Calculated properties

According to r2SCAN meta-GGA, As2 Ba1 Mo2 (P4/mbm) has a crystallographic density D<sub>x</sub> of 7.28 g/cc, a cohesive energy (E<sub>coh</sub>) of 4.37 eV/atom and a total DOS at the Fermi energy of 0.51 per eV per atom.
According to PET-MAD, harmonic (on a structure that the potential relaxed and DFT didn't), H1 Li2 N1 (Cmcm) has a lowest Γ-point optical phonon frequency from a machine-learned potential (negative if imaginary) of 180 cm^-1, a highest Γ-point phonon frequency without LO-TO splitting (machine-learning potential) of 3323 cm^-1, a lowest phonon frequency at cell-doubling wavevectors from a machine-learning potential (negative if imaginary) of 118 cm^-1, a frequency of the most unstable phonon mode with a machine-learned interatomic potential (negative, or 0 if all modes are stable) of 0 cm^-1, a maximum phonon frequency (machine-learning potential) of 3345 cm^-1 and a MLIP-predicted mean phonon wavenumber of 708 cm^-1. In the lab, H1 Li2 N1 (low-temperature ordered anti-fluorite superstructure, Fd-3m) shows a highest zone-centre phonon of 3180 cm⁻¹ (powder, Raman microscopy).
At the HSE06 hybrid DFT level, Li4Re4O7SF16 (Pm) shows a calculated band gap of 2.9 eV.
According to rev-vdW-DF2, 1T-Nb<sub>2</sub>CS<sub>2</sub> has a calculated band gap of 0.0 eV. When Nb2CS2 (MXene) is measured, the band gap is 0 eV (a metal, no gap).
At the r2SCAN+rVV10 level, Rb2Ac2Bi2O (I4/mmm) shows a crystallographic density D<sub>x</sub> of 6.64 g/cc, a cohesive energy (E<sub>coh</sub>) of 3.94 eV/atom and a total DOS at the Fermi energy of 0.054 per eV per atom.
At the the study of a defect (r2SCAN+rVV10, against HSE06's band edges) level, P replacing S (P<sub>S</sub>) in β-CsBiS<sub>2</sub> shows a ΔH<sub>f</sub> of the defect at E<sub>F</sub> = E<sub>VBM</sub> + E<sub>g</sub>/2 in its most favorable growth limit of 2.09 eV.
At the r2SCAN meta-GGA level, Cu3 La1 Si3 Y2 (P-6m2) shows a crystallographic density D<sub>x</sub> of 5.61 g/cc, an energy relative to competing phases of 4 meV atom⁻¹, a cohesive energy (E<sub>coh</sub>) of 4.92 eV/atom and a total DOS at the Fermi energy of 0.39 per eV per atom.
At the HSE06 hybrid DFT level, Ac1 Br1 S1 (Pnma) shows a calculated direct gap E<sub>g</sub>^dir of 3.87 eV.
At the DFT (PBE) level, the (111) Ga2 Th1 surface (P4/nmm) shows a surface energy σ of 0.9 J m⁻².
According to r2SCAN+rVV10, Hf2 Pd1 S6 (P-3m1) has a formation energy of -1.3 eV/atom.
At the DFT (PBE) level, the HO-Si-CH<sub>2</sub>-Si-CH<sub>3</sub> dimer configuration (strain ε = −1%) shows a strain and crowding energy E<sub>strain</sub>+crowding of 0.79 eV per dimer.
At the r2SCAN+rVV10 level, Sc2GaAlO6 (P-6m2) shows a crystallographic density D<sub>x</sub> of 4.42 g/cc, an energy relative to competing phases of 22 meV atom⁻¹ and a cohesive energy (E<sub>coh</sub>) of 6.55 eV/atom.
At the r2SCAN meta-GGA level, the (10-10) rocksaline MgWN<sub>2</sub> surface shows a surface energy σ of 2.8 J m⁻².
According to r2SCAN meta-GGA, LaRh6GaGe3 (P-6m2) has a V/N of 16 Å^3/atom.
At the DFT (PBE) level, Si1 W1 (P4/nmm) shows a V/N of 14 Å^3/atom.
At the DFT (PBE) level, Al1 Ba1 Ge1 (P-6m2) shows a calculated band gap of 0.0 eV. Measurements on it find a band gap of 0 eV (a metal, no gap).
At the PBE level, NbN on nitride planes Al·Al·Al·Al·Al·Al·Al·In·Al·Al·Al·Al on GaN at −0.3% strain (remark: planes in order from the GaN) shows a sheet carrier density n<sub>s</sub> of 10.4 10¹²/cm², a smallest buckling of any nitride plane of 0.58 Å, a depth of the two-dimensional electron system (2DES) of 13.9 Å and a subband level spacing ΔE<sub>sub</sub> of 0.329 eV.
According to r2SCAN+rVV10, the (101) löllingite-type RuAs<sub>2</sub> surface has an E<sub>vac</sub> − E<sub>F</sub> of 4.9 eV.
According to r2SCAN+rVV10, O7 Si2 W1 (P2) has a crystallographic density D<sub>x</sub> of 3.89 g/cc and a cohesive energy (E<sub>coh</sub>) of 6.50 eV/atom.
At the r2SCAN meta-GGA level, AgCuHgI4 (I-4) shows a formation energy of -0.3 eV/atom.
At the PBEsol level, HfO2: monoclinic HfO2 with 2 Al and 2 H added, and 2 Hf and 1 O removed, in charge state +2, structure 2c1fae shows an energy relative to the starting structure of 0.03 eV.
At the PBEsol level, SiC: 4H-SiC with 2 C added and 1 Si removed, structure 940ae6 shows an energy relative to the starting structure of -0.62 eV.
At the vdW-DF3-opt2 level, elpasolite Cs<sub>2</sub>AgBiCl<sub>6</sub> shows a net magnetization of 0.0 μB/atom.
According to r2SCAN meta-GGA, the (0001) Ac2 Ag5 Cs1 Sn1 surface (P-6m2) has a surface energy σ of 0.3 J m⁻².
According to PBEsol ΔSCF, scaled to measurement, hurlbutite (CaBe<sub>2</sub>(PO<sub>4</sub>)<sub>2</sub>) has a lowest Ce³⁺ 4f–5d absorption energy of 3.93 eV and a photon energy of Ce(III) 5d-4f luminescence of 3.76 eV.
At the HSE06 hybrid DFT level, CaHgO2 (R-3m) shows a calculated band gap of 3.8 eV.
At the r2SCAN meta-GGA level, Ba4Al2Hf2O11 (P63/mmc) shows a crystallographic density D<sub>x</sub> of 6.86 g/cc and a cohesive energy (E<sub>coh</sub>) of 6.53 eV/atom.
At the r2SCAN meta-GGA level, Ca4CdO5 (I4/m) shows a formation energy of -2.8 eV/atom.
According to PBEsol, Si: silicon with 2 Pd and 1 H added, in charge state +1, structure a65205 has an energy relative to the starting structure of -0.77 eV.
At the r2SCAN meta-GGA level, L12 ScGa<sub>3</sub> shows a V/N of 17 Å^3/atom. In experiments on it, the volume is 17.17 Å³/atom (diffraction).
According to r2SCAN meta-GGA, DyPdTl (P-62m) has a crystallographic density D<sub>x</sub> of 11.95 g/cc, an energy relative to competing phases of -17 meV atom⁻¹ and a total DOS at the Fermi energy of 0.75 per eV per atom.
According to HSE06 hybrid DFT, Ba1 O2 Zn1 (P3<sub>1</sub>21) has a calculated band gap of 3.9 eV.